First-principles data

1. monoclinic CaV4O8 (space group Cm, no. 8): r²SCAN+U bulk modulus 65 GPa
2. TaNbC (space group Pmc21): r2SCAN meta-GGA bulk modulus 256 GPa
3. cubic NaBa3SiS3 (space group I-43m, no. 217): r2SCAN meta-GGA bulk modulus 36 GPa
4. Ba3V2O8 (space group R-3m): r2SCAN meta-GGA bulk modulus 79 GPa
5. trigonal ordered BeTe0.25Se0.75 (space group P3m1, no. 156): r²SCAN+rVV10 bulk modulus 74 GPa
6. monoclinic BeGeSi29N40 (space group Pm, no. 6): r2SCAN meta-GGA bulk modulus 247 GPa
7. tetragonal Na2MgPd2 (space group I4/mmm, no. 139): r2SCAN meta-GGA bulk modulus 27 GPa
8. orthorhombic CsAlGeO4 (space group Pma2, no. 28): r2SCAN meta-GGA bulk modulus 49 GPa
9. hexagonal La5Sn3Se (space group P63/mcm, no. 193): r²SCAN+rVV10 bulk modulus 58 GPa
10. trigonal YMg3N3 (space group P-31m, no. 162): r2SCAN meta-GGA bulk modulus 122 GPa
11. monoclinic Cu2O (space group C2/m, no. 12): r²SCAN+U+rVV10 bulk modulus 83 GPa; vs measured: Cu2O (cuprite, Pn-3m): bulk modulus 110 GPa (low-temperature limit)
12. CsBiO2 (space group Pbcm): r2SCAN meta-GGA bulk modulus 13 GPa
13. orthorhombic WReCo2P2 (space group Pmn21, no. 31): r2SCAN meta-GGA bulk modulus 288 GPa
14. CoNi2 (space group P-3m1): r2SCAN meta-GGA bulk modulus 220 GPa
15. monoclinic BaHf12C3N12 (space group C2/m, no. 12): r2SCAN meta-GGA bulk modulus 148 GPa
16. orthorhombic TaWB2 (space group Amm2, no. 38): r2SCAN meta-GGA bulk modulus 330 GPa; vs measured: Ta0.5W0.5B (alloy, Cmcm): bulk modulus 337 GPa (radial X-ray diffraction in a diamond-anvil cell)
17. hexagonal LiCu3 (space group P63/mmc, no. 194): GGA-PBEsol bulk modulus 111 GPa
18. rhombohedral CaTb6PtI12 (space group R-3, no. 148): r²SCAN+rVV10 bulk modulus 22 GPa
19. tetragonal TaZn2Al (space group P4/mmm, no. 123): r2SCAN meta-GGA bulk modulus 145 GPa
20. monoclinic CsGaTeS (space group C2/c, no. 15): r2SCAN meta-GGA bulk modulus 20 GPa
21. hexagonal CaSO3 (space group P63, no. 173): r2SCAN meta-GGA bulk modulus 64 GPa
22. rhombohedral Rb2BaMo2O8 (space group R-3m, no. 166): r²SCAN+rVV10 bulk modulus 42 GPa
23. tetragonal TiNbPt3 (space group I4mm, no. 107): GGA-PBEsol bulk modulus 243 GPa
24. orthorhombic ScSi (space group Cmcm, no. 63): r2SCAN meta-GGA bulk modulus 104 GPa